{"formula": "Li2SnF6", "sg": "P-31m", "case": "+1% uniaxial strain along [11-20]", "xc": "PBE", "energy relative to the unstrained structure [meV/atom]": 0.230, "σ (uniaxial, tension positive) [GPa]": 0.706}
{"formula": "HfWSe5", "sg": "I4mm", "case": "at 3 GPa", "xc": "PBE", "average DOS within approximately ±0.2 eV of the Fermi level [states/eV per atom]": 0.547}
{"formula": "ordered Ga0.8Al0.2As", "sg": "Cm", "xc": "PW91", "conduction-band effective mass [m₀]": 0.03}
{"formula": "BiSbSeTe2", "case": "freestanding sheet, +3% biaxial strain in its plane", "xc": "PBEsol", "remark": "doubtful", "IP [eV]": 5.42}
{"formula": "IrO2", "sg": "Pa-3", "case": "+2% biaxial strain in the (111) plane", "xc": "PW91", "lowest zone-center optical phonon frequency (negative if imaginary) [cm-1]": 176.8}
{"formula": "Li2AuSn", "sg": "F-43m", "case": "+1.2% biaxial strain in the (111) plane", "xc": "rev-vdW-DF2", "volume per atom [Å3/atom]": 17.9, "measured": "unstrained Li2AuSn (F-43m): volume 16.68 Å³/atom (diffraction)"}
{"formula": "B13Si2", "sg": "R-3m", "xc": "RPBE", "average DOS within approximately ±0.4 eV of the Fermi level [states/eV per atom]": 0.138}
{"formula": "NiGe2", "sg": "Cmce", "case": "+2% biaxial strain in the (001) plane", "xc": "PBEsol", "remark": "doubtful", "energy relative to the unstrained structure [meV/atom]": 8.585}
{"formula": "cubic Rb2SiF6", "xc": "PBEsol", "remark": "doubtful", "hole conductivity effective mass (directional harmonic mean) [m₀]": 8.148}
{"formula": "Si2GeSb4", "sg": "P21/m", "xc": "PBE", "unit-cell parameter a [Å]": 11.01, "lattice constant b [Å]": 4.116, "unit-cell edge length c [Å]": 11.11, "theoretical density [g cm⁻³]": 4.424, "⟨d_NN⟩ [Å]": 2.666, "interaxial angle β in the conventional cell [°]": 113.3}
{"formula": "face-centered cubic Ni", "xc": "PBE", "volume per atom [Å3/atom]": 10.9, "measured": "volume 10.94 Å³/atom (diffraction)"}
{"formula": "Te2SO9", "sg": "Cmmm", "case": "at 4 GPa", "xc": "SevenNet-0 (machine-learned potential)", "volume per atom [Å3/atom]": 13.0}
{"formula": "InNbO4", "sg": "Cmmm", "xc": "mBJ", "conduction-band effective mass [m₀]": 0.99}
{"formula": "Mg2Ge2N3Cl3", "sg": "R3", "xc": "HSE06@PBE", "calculated smallest valence-to-conduction band gap at the same k-point [eV]": 2.962}
{"formula": "TiLi2Al", "sg": "Fm-3m", "xc": "PBEsol", "volume per atom [Å3/atom]": 14.5}
{"formula": "SnPtTe4", "sg": "P2/m", "xc": "PBE+D3(BJ)", "theoretical density [g cm⁻³]": 8.471, "⟨d_NN⟩ [Å]": 2.774, "unit-cell parameter a [Å]": 5.361, "lattice constant b [Å]": 4.141, "unit-cell edge length c [Å]": 7.278, "interaxial angle β in the conventional cell [°]": 90.73}
{"formula": "NbSn2S6", "sg": "P-3m1", "case": "at 2 GPa", "xc": "rVV10", "volume per atom [Å3/atom]": 21.3}
{"formula": "ordered Mg0.5Zn0.5O", "sg": "P3m1", "case": "+0.8% uniaxial strain along [0001]", "xc": "PBE", "calculated energy gap [eV]": 1.54, "measured": "Mg0.5Zn0.5O (alloy): band gap 4.5 eV (film)"}
{"formula": "ordered InGa0.5Al0.5O3", "sg": "P-6m2", "case": "+2% biaxial strain in the (11-20) plane, other dimensions held", "xc": "rSCAN", "calculated smallest valence-to-conduction band gap at the same k-point [eV]": 2.422}
{"formula": "ordered Ga0.5Al0.5", "sg": "Pm-3m", "xc": "LAK", "remark": "doubtful", "avg. Fermi velocity v_F [10⁵ m/s]": 15.68}
{"formula": "rock-salt NdSe", "sg": "Fm-3m", "xc": "LDA", "net magnetic moment μ [μ_B/atom]": 1.90}
{"formula": "PtAg", "sg": "Pm-3m", "xc": "EAM (force field)", "relative total energy (P63/mmc phase taken as zero) [meV/atom]": 158.6}
{"formula": "CdHgS2", "sg": "P-4m2", "case": "+2% uniaxial strain along [110]", "xc": "PBEsol", "volume per atom [Å3/atom]": 25.2}
{"formula": "ordered AlP0.25As0.5Sb0.25", "sg": "Pmm2", "case": "+1% uniaxial strain along [001], other dimensions held", "xc": "MACE-MPA-0 (machine-learned potential)", "energy relative to the unstrained structure [meV/atom]": 0.799, "σ (uniaxial, tension positive) [GPa]": 1.063}
{"formula": "SiTeH2", "sg": "P4/mmm", "xc": "PBE", "formation enthalpy [eV/atom]": 0.26}
{"formula": "ordered W0.5Mo0.5PI", "sg": "Pmc21", "xc": "r²SCAN+rVV10", "average DOS within approximately ±0.4 eV of the Fermi level [states/eV per atom]": 0.547}
{"formula": "PbMnCl2I2", "case": "freestanding sheet, +1.2% biaxial strain in its plane", "xc": "revPBE", "conduction band minimum below the vacuum level [eV]": 3.74}
{"formula": "ordered Sn0.5Si0.5O2", "sg": "Cmmm", "xc": "LDA", "calculated smallest valence-to-conduction band gap at the same k-point [eV]": 1.710}
{"formula": "SbVS4", "sg": "P-6m2", "case": "spins alternating (10-10) planes", "xc": "LDA", "remark": "doubtful", "average DOS within approximately ±0.4 eV of the Fermi level [states/eV per atom]": 0.616}
{"formula": "ordered ZnS0.2Se0.6Te0.2", "sg": "Imm2", "case": "+3% biaxial strain in the (001) plane", "xc": "PET-OMAD-S (machine-learned potential)", "energy relative to the unstrained structure [meV/atom]": 9.119, "average in-plane stress (tensile positive) [GPa]": 2.096}
{"formula": "ThCr2Si2-type Ni2KSe2", "xc": "PBE", "theoretical density [g cm⁻³]": 5.076, "⟨d_NN⟩ [Å]": 2.590, "unit-cell parameter a [Å]": 3.962, "unit-cell edge length c [Å]": 13.10, "⟨d_NN⟩ (K site, 8-fold coordination) [Å]": 3.413, "measured": "a = 3.893, c = 13.316 Å (ThCr2Si2-type tetragonal, 15 K, neutron powder diffraction)"}
{"formula": "Sc4InN5", "sg": "C2/m", "case": "+2% biaxial strain in the (001) plane", "xc": "PBE", "calculated smallest valence-to-conduction band gap at the same k-point [eV]": 1.283}